crystal & space group & system & functional & remark & result & measured \\
\hline
zinc blende AlP(110) surface & F4̄3m & t_film = 17.4 Å & r²SCAN & - & surface energy 1.04 J/m² & - \\
Co₅Fe₂(100) surface & C2/m & t_film = 11.8 Å & LDA & - & work function 4.13 eV & - \\
FeSb2 & Pnnm & (001) surface, 7.8 Å film & LDA & doubtful & density of states within about 0.2 eV of the Fermi level 0.952 states/eV per atom & - \\
ordered Ba₀.₇₅Sr₀.₂₅Pb & Cm & - & PBE & - & mean distance from Ba to its 9 nearest neighbours 3.827 Å; mean distance from Sr to its 9 nearest neighbours 3.790 Å & - \\
PbAs2Se2Te2 & R-3m & sheet, 2 layers & rVV10 & - & mean electron effective mass 0.08 electron masses & - \\
ordered Ge₁.₅Sn₁.₅N₄ & Pm & aluminum substitutional on germanium (Al_Ge) (site 1 of 3), substituted fraction x = 1/6 & HSE06 & doubtful & net spin moment of the cell 1 μB & - \\
SSb₂SeTe & - & neutral missing tellurium atom (v_Te) (6-fold site) in a sheet, 20-atom simulation cell & revPBE & doubtful & electron affinity 4.43 eV & - \\
CHfN₂Ti₂ & P3̄m1 & zirconium substitutional on titanium (Zr_Ti), substituted fraction x = 1/8 & r²SCAN & - & density of states within about 0.4 eV of the Fermi level 0.314 states/eV per atom & - \\
MoSSe₄Te₃W₃ & Pm & - & PBE+D3(BJ) & - & density 9.052 g/cm³; mean distance to the nearest neighbour 2.548 Å; lattice constant a 5.759 Å; lattice constant b 3.340 Å; lattice constant c 13.15 Å; β of the conventional cell 90.32 ° & - \\
Ni2AsI & P-6m2 & (11-20) surface, 3.7 Å film & PBEsol & - & calculated band gap 0.00 eV & - \\
HfS₂Se₂Ti & P2/m & freestanding sheet, number of layers: 1 & PBE+D3(BJ) & - & formation energy -1.26 eV per atom & - \\
rhombohedral Bi₂Te₃ & - & freestanding sheet, number of layers: 1 & rev-vdW-DF2 & - & calculated band gap 0.98 eV & Bi2Te3 (rhombohedral tetradymite, R-3m): band gap = 0.14 eV (film, 10 layers, 300 K, ARPES) \\
Ti2VPt & Fm-3m & Zn substituting for Pt, 1 in 8 & PBEsol & - & density of states within about 0.4 eV of the Fermi level 1.000 states/eV per atom; spin polarisation near the Fermi level -36.72 %; net spin moment of the cell 8.277 μB; largest spin moment on one atom 1.177 μB & - \\
CuPt-ordered In₀.₅Ga₀.₅Sb & - & sulfur substitutional on antimony (S_Sb) (next to 3 Ga and 1 In), substituted fraction x = 1/14 & MACE-MPA-0 (machine-learned potential) & - & substitution energy -0.09 eV & - \\
Al2CS & R3m & neutral Al vacancy (3-fold site), under -2% of biaxial strain in the (0001) plane (on the ordered crystal's own axes), 28-atom cell, from the pure elements & PBEsol & doubtful: it includes the strain energy of another functional's geometry & formation energy 6.13 eV & - \\
ordered Ga₀.₅Al₀.₅N(112̄0) surface & R3m & t_film = 7.8 Å & PBE0@PBE & - & calculated band gap 3.91 eV & - \\
AlAs₄Ga₆InP₄ & P1 & - & PBEsol & - & mean electron effective mass 0.07 electron masses & - \\
BaFe₂O₈P₂ & P1̄ & - & CHGNet 0.3.0 (machine-learned potential) & doubtful & volume 13.0 Å³ per atom & - \\
stishovite (O₂Si) & P4₂/mnm & neutral interstitial lithium (Liᵢ), supercell of 24 atoms, under silicon-rich conditions & PET-OMat-S (machine-learned potential) & - & formation energy 1.93 eV & - \\
AlAsGaSb & Pmm2 & - & PBEsol & - & bulk modulus 60 GPa & - \\
CGe₃ & P4̄m2 & aluminum substitutional on carbon (Al_C), substituted fraction x = 1/8 & PBEsol & - & lattice constant a 3.662 Å; lattice constant c 10.52 Å; mean distance from the doped site to its 4 nearest neighbours 2.378 Å; change in volume per atom 4.556 % & - \\
S₃TaTeW & P3m1 & neutral interstitial sulfur (Sᵢ), 24-atom simulation cell & r²SCAN+rVV10 & - & largest shift of a host atom 0.408 Å & - \\
O₈ScTa₂Y & P1 & - & PBEsol & doubtful & mean electron effective mass 2.09 electron masses & - \\
GeSSe & P3m1 & freestanding sheet, 4-layer stack & CHGNet 0.3.0+D3(BJ) (machine-learned potential) & - & cleavage energy 0.42 J/m² & - \\